First-principles data

| formula | space group | case | theory | remark | result | observed |
|---|---|---|---|---|---|---|
| monoclinic Al1 As1 In2 N2 | Cm | - | r²SCAN | - | average N-site bond length (4 nearest neighbors) 2.106 Å | - |
| orthorhombic Sc1 Si2 | Cmcm | +3% shear deformation between [010] and [100] | LDA | - | electronic DOS in a window of about ±0.2 eV centered on the Fermi energy 0.369 states/eV per atom; elastic strain energy 3.987 meV/atom; shear stress τ 2.664 GPa | - |
| hexagonal ordered Ta0.5Nb0.5Pd3 | P-6m2 | (11-20) biaxial strain, ε_∥ = +2%, ε_⊥ = 0 | r²SCAN | - | electronic DOS in a window of about ±0.2 eV centered on the Fermi energy 0.496 states/eV per atom; average in-plane stress (σ_xx + σ_yy)/2 (tensile > 0) 8.999 GPa | - |
| orthorhombic Ir1 Ti1 | Pmma | - | r²SCAN | - | volume 14.9 Å^3/atom | Ir1 Ti1 (P4/mmm): volume 14.74 Å³/atom (diffraction) |
| orthorhombic Co4 Fe1 Mn2 Ni5 | Pmm2 | (001) in-plane biaxial strain of +3% | r²SCAN | - | magnetic moment 1.66 Bohr magnetons per atom | - |
| MnCoPd2 | C2/m | on the lattice of MnCoNi2 | r²SCAN | - | electronic DOS in a window of about ±0.2 eV centered on the Fermi energy 0.699 states/eV per atom; ⟨v_F⟩ 3.834 10⁵ m/s; spin polarization P close to the Fermi level -17.07 %; largest single-site spin moment (m_max) 3.441 Bohr magnetons | - |
| tetragonal Hf3 Mg1 N4 | I4/mmm | - | MACE-MPA-0 (machine-learned potential) | without LO-TO splitting | highest Γ-point phonon frequency 451 cm⁻¹ | - |
| rhombohedral ordered Hg0.4Mg0.6S0.8Se0.2 | R3m | - | PBEsol | - | volume 24.4 Å^3/atom | - |
| PtNi7 | P-6m2 | +2.4% biaxial strain in the (0001) plane, other dimensions held | SevenNet-l3i5 (machine-learned potential) | - | elastic strain energy 17.80 meV/atom; average in-plane stress (σ_xx + σ_yy)/2 (tensile > 0) 9.575 GPa | - |
| orthorhombic Co1 Fe5 Pd4 | Cmmm | - | EAM (force field) | - | softest optical mode frequency at q = 0 (negative if unstable) 94.53 cm⁻¹ | - |
| orthorhombic C2H10N2O5 | P2_12_12 | external pressure of 4 GPa | TASK | - | calculated lowest direct bandgap 4.138 eV | - |
| rhombohedral Ba2 Cu1 Pt1 | R3m | (0001) in-plane biaxial strain of -2.25% | r²SCAN | - | electronic DOS in a window of about ±0.2 eV centered on the Fermi energy 0.909 states/eV per atom; ⟨v_F⟩ 3.133 10⁵ m/s; elastic strain energy 9.631 meV/atom; average in-plane stress (σ_xx + σ_yy)/2 (tensile > 0) -1.835 GPa | - |
| triclinic ordered Hg0.2Mg0.4Zn0.4S0.2Te0.8 | P1 | - | SevenNet-0 (machine-learned potential) | - | incompressibility 40 GPa | - |
| hexagonal C1 Ga1 Mn1 Nb1 | P-6m2 | - | MACE-MPA-0 (machine-learned potential) | - | volume 12.6 Å^3/atom | - |
| S1 Se1 Ta1 | - | sheet, uniaxial Δa/a_0 = +1%, with a the shortest lattice vector | r²SCAN | - | electronic DOS in a window of about ±0.2 eV centered on the Fermi energy 0.798 states/eV per atom; elastic strain energy 1.029 meV/atom; uniaxial stress (tension positive) 1.006 N/m | - |
| cubic Mg1 Te1 | Fm-3m | +0.5% uniaxial strain parallel to [001] | r²SCAN | - | calculated E_gap 0.92 eV | unstrained Mg1 Te1 (phase not stated): band gap 3.5 eV (approximate) |
| Mg2GeO4 | I-42d | -3% biaxial strain in the (001) plane | HSE06 | - | out-of-plane strain ε_⊥ for the (001) orientation 3.528 % | - |
| NbWSi2C4 | P3m1 | - | r²SCAN | - | unit-cell parameter a 3.147 Å; cell parameter along the c axis 11.06 Å; density 6.669 g/cm³; average nearest-neighbor distance 1.939 Å | - |
| tetragonal P1 Sc1 Te1 | P4/nmm | with the lattice vectors of ScAsTe | HSE06 | - | calculated E_gap 0.00 eV | - |
| orthorhombic As1 Se1 | Cmc2_1 | external pressure of 4.5 GPa | r2SCAN+D3(BJ) | - | unit-cell parameter a 10.96 Å; lattice parameter b 4.860 Å; cell parameter along the c axis 9.379 Å; density 6.140 g/cm³; average nearest-neighbor distance 2.472 Å; average Se-site bond length (4 nearest neighbors) 2.694 Å | As1 Se1 (monoclinic, P21/c) at ambient pressure: density 4.811 g/cm³ |
| monoclinic O9 Pb1 Sn4 | C2 | - | MACE-MPA-0 (machine-learned potential) | - | volume 16.1 Å^3/atom | - |
| orthorhombic Ge1 Rb2 Sb2 | Ibam | with the lattice vectors of Rb2SnSb2 | HSE06 | - | calculated E_gap 1.08 eV | - |
| YAuOS | Cmme | - | SevenNet-l3i5 (machine-learned potential) | without LO-TO splitting | highest Γ-point phonon frequency 484 cm⁻¹ | - |
| trigonal C2 Hf1 Ti2 | P3m1 | - | HSE06 | - | calculated E_gap 0.00 eV | - |
| rhombohedral N8 Sc3 Ti5 | R-3m | - | SOGGA | - | volume 9.8 Å^3/atom | - |
| tetragonal O5 Pb2 Ti2 | P4/mmm | - | HSE12s | - | calculated E_gap 0.00 eV | - |
| MgZnO2 | Pm | - | rigid-ion Morse (force field) | - | volume 11.8 Å^3/atom | - |
| C8H6Cl4 | P-1 | on the lattice of C8H6Br4 | LDA | - | effective mass of electrons 3.58 m_0 | - |
| triclinic C16H16N2S4 | P-1 | - | r2SCAN+D3(BJ)+SOC | doubtful | direction-averaged hole mass m_h (harmonic mean) 6.691 m_0 | - |
| orthorhombic ordered Rb2Zr0.5Ti0.5Bi2 | I222 | - | PET-OMat-S (machine-learned potential) | - | ΔH_f -0.30 eV atom⁻¹ | - |
| Hf5Os4Co | P4/mmm | +3% biaxial strain in the (001) plane | PBEsol | - | average in-plane stress (σ_xx + σ_yy)/2 (tensile > 0) 12.66 GPa | - |
| BaAgAl2 | R-3m | - | HSE06 | - | ΔH_f -0.22 eV atom⁻¹ | - |